First-principles data

At the r2SCAN+rVV10 level, rhombohedral PaOF3 (No. 167) shows a volume of 12 Å3/atom.
According to r2SCAN meta-GGA, RuO2 (P42/mnm) has a volume of 10 Å3/atom. Experiment gives it a volume of 10.46 Å³/atom (diffraction).
According to r2SCAN+rVV10, TaNi2SbTe2 (P21/m) has a volume of 22 Å3/atom.
At the r2SCAN meta-GGA level, hexagonal Nb (No. 191) shows a volume of 19 Å3/atom. In the lab, Nb (Im-3m) shows a volume of 18.07 Å³/atom (diffraction).
According to r2SCAN+rVV10, PtTlPb (F-43m) has a volume of 25 Å3/atom.
According to r2SCAN meta-GGA, tetragonal V8CoAl (No. 123) has a volume of 13 Å3/atom.
At the r2SCANh level, cubic SrPd3O4 (No. 223) shows a volume of 12 Å3/atom. In experiments on it, the volume is 12.36 Å³/atom (diffraction).
At the r2SCAN meta-GGA level, tetragonal NaCa11Mg32Rh16 (No. 99) shows a volume of 20 Å3/atom.